Calculated properties

orthorhombic MgCd2HgSe4 (Pmm2) by DFT (PBE) (remark: doubtful) => hole effective mass (harmonic mean over directions) 0.170 m0
trigonal Ge2SbGaTe5 (P3m1) by DFT-LDA => density of electronic states g(E) within roughly 0.2 eV on either side of the Fermi level 0.290 states/eV per atom
rhombohedral elemental antimony (R-3m), at 1.5 GPa by DFT (PBEsol) (remark: without LO-TO splitting) => highest optical phonon frequency at Γ 136 1/cm; vs experiment: Sb (A7 (Sb-I), R-3m) at ambient pressure: highest zone-centre phonon 149.8 cm⁻¹ (300 K, Raman spectroscopy)
anatase-type zirconium oxide, -1.5% uniaxial strain along [001] by DFT (PBEsol) => E_strained − E_unstrained 1.384 meV/atom, uniaxial stress (+ tensile, − compressive) -1.922 GPa
monoclinic TiTaWSi6 (P2) by rSCAN => density of electronic states g(E) within roughly 0.2 eV on either side of the Fermi level 0.318 states/eV per atom
monoclinic SnPtS4 (P2/m) by PBE+D3(BJ) (remark: doubtful) => mean high-frequency relative permittivity 12.44, direction-averaged n(0) 3.527
cubic CuAlCr4S8 (F-43m) by PBE0 => magnetization M 0.86 Bohr magnetons per atom
CaCdMo2O8 (I-4), -0.5% biaxial strain in the (100) plane by DFT (PBEsol) => E_strained − E_unstrained 0.318 meV/atom, avg. in-plane stress (+ = tension) -0.658 GPa
tetragonal ordered Ga0.5In0.5N (P-4m2), at 1.5 GPa by r2SCAN+rVV10 (remark: without LO-TO splitting) => highest optical phonon frequency at Γ 642 1/cm
orthorhombic Fe2NiB3 (Cmcm), -4.5% biaxial strain in the (001) plane by DFT-LDA (remark: doubtful: it includes the strain energy of another functional's geometry) => E_strained − E_unstrained 0.298 meV/atom
tetragonal Fe2PtPd9 (P4/mmm), on the lattice of Fe2PtNi9 by DFT (PBEsol) => magnetization M 0.67 Bohr magnetons per atom
rhombohedral Cs4MnNi3F12 (R-3m) by DFT (PBE) (remark: doubtful) => effective mass of electrons 8.90 m0
orthorhombic PtCu3Al8 (C222), -2% biaxial strain in the (100) plane by DFT (PBEsol) => volume per atom 14.6 Å³/atom
PdNi (R-3m), -1.5% uniaxial strain along [11-20] by MEAM (force field) => volume per atom 13.1 Å³/atom
Ag (Fm-3m) by DFT (PBEsol) => density of electronic states g(E) within roughly 0.2 eV on either side of the Fermi level 0.263 states/eV per atom, average Fermi velocity 14.21 10⁵ m/s, melting temperature 1201 K; vs experiment: melting point 1235 K (CRC Handbook value)
hexagonal BaFeO3 (P6_3/mmc), +4.5% shear strain between [1-100] and [11-20] by SevenNet-0 (machine-learned potential) => E_strained − E_unstrained 3.051 meV/atom, σ_shear 1.496 GPa
MgZnBi4O12 (Pm), +1.6% biaxial strain in the (001) plane, other dimensions held by PET-OMat-S+D3(BJ) (machine-learned potential) => E_strained − E_unstrained 4.919 meV/atom, avg. in-plane stress (+ = tension) 3.417 GPa
Cd3ZnS4 (P3m1), -2.4% biaxial strain in the (0001) plane by DFT-LDA => effective mass of electrons 0.12 m0
hexagonal Si2GeC (P6_3mc), +4.5% biaxial strain in the (0001) plane, other dimensions held by r2SCAN+SOC => total density of states (TDOS) at EF 0.116 states/eV per atom
gallium(III) nitride, +1% biaxial strain in the (0001) plane by DFT (PBE) => volume per atom 11.9 Å³/atom; vs experiment: unstrained GaN (P63mc): volume 11.52 Å³/atom (diffraction)
cubic Cu2NiSn (F-43m), at 10 GPa by PET-OMat-S (machine-learned potential) => volume per atom 13.0 Å³/atom; vs experiment: Cu2NiSn (Fm-3m) at ambient pressure: volume 13.26 Å³/atom (diffraction)
monoclinic PbSi9 (C2) by PW91 (remark: doubtful: it includes the strain energy of another functional's geometry) => formation energy per atom 0.41 eV atom⁻¹
orthorhombic MnFeNi2 (Pmmm), +2% biaxial strain in the (100) plane by PET-OMat-S (machine-learned potential) => E_strained − E_unstrained 7.758 meV/atom, avg. in-plane stress (+ = tension) 5.281 GPa
Al7P4As3 (Cm) by DFT (PBE) => hole effective mass (harmonic mean over directions) 0.313 m0